Calculated properties

When Al2Mn2Ge [#164] is calculated with DFT-HSE06 (remark: doubtful), the lowest optical-branch frequency at the BZ center (negative for an imaginary mode) is 100.1 1/cm. When CdFrI2Cl [#123] is calculated with DFT-PBEsol (remark: doubtful: the cell and its end members may not have kept one structure), the ΔH_mix relative to FrCdCl3 (Pm-3m) and FrCdI3 (Pm-3m) is 20.62 meV atom⁻¹. When Pd2InCa [#123] is calculated with DFT-PBEsol, the average volume per atom is 18 Å^3/atom. When GaCr2C [#160] is calculated with DFT-r2SCAN, the E_form is 0.0 eV atom⁻¹. When Ba2CaSeO6 [Fm-3m] is calculated with GW (G0W0 from r2SCAN), the calculated lowest direct bandgap is 4.803 eV. When SnZr4C2Se [#187] is calculated with optB86b-vdW, the calculated energy gap is 0.0 eV. We ran DFT-HSE06 on Mo3V5 [#65] and found that its average volume per atom is 14 Å^3/atom. We ran DFT-HSE06 on ordered Mg0.4Cd0.4Hg0.2Te [#160] (at a pressure of 3 GPa) and found that its calculated energy gap is 1.5 eV. We ran SG4 on GeSi10C [P3m1] (+1.5% biaxial strain in the (11-20) plane) and found that its lowest optical-branch frequency at the BZ center (negative for an imaginary mode) is 61.22 1/cm. We ran DFT-HSE06 on BaZnGa [P-6m2] and found that its bulk modulus K is 32 GPa. We ran DFT-HSE06 on Hf2Sc2O7 [#12] and found that its cell length a is 6.617 Å, its b is 9.004 Å, its lattice constant c is 5.442 Å, its ρ_calc is 5.822 g/cm3, its mean NN distance is 1.970 Å and its β angle of the conventional unit cell is 100.5 deg. We ran mBEEF on ScRbC2S6 [#148] (remark: doubtful: it includes the strain energy of another functional's geometry) and found that its E_form is -0.6 eV atom⁻¹. When AlNb2Sb3 [#115] is calculated with DFT-HSE06 (remark: doubtful: it includes the strain energy of another functional's geometry), the E_form is -0.4 eV atom⁻¹. We ran r2SCAN+D3(BJ) on γ-InSe (at a pressure of 2 GPa) and found that its calculated energy gap is 0.9 eV. When InSe (rhombohedral, R3m) at ambient pressure is measured, the band gap is 1.32 eV (indirect). When In2LiAsTe2 [#119] is calculated with DFT-r2SCAN, the E_form is -0.6 eV atom⁻¹. When Na2LiAlI4 [I4/mmm] is calculated with DFT-r2SCAN, the E_form is -1.2 eV atom⁻¹. When Ca6La3SrBa2 [#107] is calculated with MACE-MPA-0 (machine-learned potential), the average volume per atom is 44 Å^3/atom. When D019 Co3W (uniaxial ε_[0001] = -3%, ε_⊥ = 0) is calculated with DFT-r2SCAN, the magnetic moment is 0.3 μB/atom. When ordered CsAcSe0.5S1.5 [#6] is calculated with DFT-HSE06 (remark: doubtful: it includes the strain energy of another functional's geometry), the ΔH_mix relative to CsAcS2 (R-3m) and CsAcSe2 (R-3m) is 3.442 meV atom⁻¹. When FeAgSb [#129] is calculated with PET-OMat-S (machine-learned potential), the bulk modulus K is 77 GPa. When Nb6C2O3N [Cm] is calculated with DFT-PBEsol, the E_form is -1.3 eV atom⁻¹. We ran DFT (LDA) on CdSnS2 [R-3m] (remark: doubtful: it includes the strain energy of another functional's geometry) and found that its E_form is -0.6 eV atom⁻¹. When TiNiCu [Cmcm] is calculated with EAM (force field) (remark: doubtful: it relaxed to a cell whose proportions differ from the given one's by over 8%), the lowest optical-branch frequency at the BZ center (negative for an imaginary mode) is 46.90 1/cm. When BeO [#176] (at a pressure of 6 GPa) is calculated with Tersoff (force field), the average volume per atom is 9 Å^3/atom. Experiment gives BeO (P63mc) at ambient pressure a volume of 6.90 Å³/atom (diffraction). When SrCaZrPbO6 [R3] (+1.6% uniaxial strain along [1-100]) is calculated with DFT-r2SCAN, the lowest optical-branch frequency at the BZ center (negative for an imaginary mode) is 101.7 1/cm, the one-third of the trace of the high-frequency dielectric tensor is 4.572 and the static refractive index n(0) averaged over directions is 2.138. When ordered PbS0.75Te0.25 [#38] is calculated with PBEsol0, the calculated lowest direct bandgap is 1.546 eV. When Pt3Co [#12] (+1.2% equibiaxial strain in (001)) is calculated with MEAM (force field) (remark: without LO-TO splitting), the highest Γ-point phonon frequency is 196 1/cm. When OsNb11 [#71] (at a pressure of 12 GPa) is calculated with MACE-MPA-0 (machine-learned potential), the average volume per atom is 17 Å^3/atom. When Ag4ScMg3 [#123] is calculated with DFT-PBEsol, the average volume per atom is 18 Å^3/atom. When Ga7Cu [#225] is calculated with DFT-r2SCAN (remark: without LO-TO splitting), the highest Γ-point phonon frequency is 176 1/cm. When ordered BeZn0.5Cd0.5S2 [#6] is calculated with DFT-PBEsol (remark: without LO-TO splitting), the highest Γ-point phonon frequency is 580 1/cm. We ran r2SCAN+D3(BJ)-ATM on Ga5Pd [#189] and found that its E_form is -0.1 eV atom⁻¹.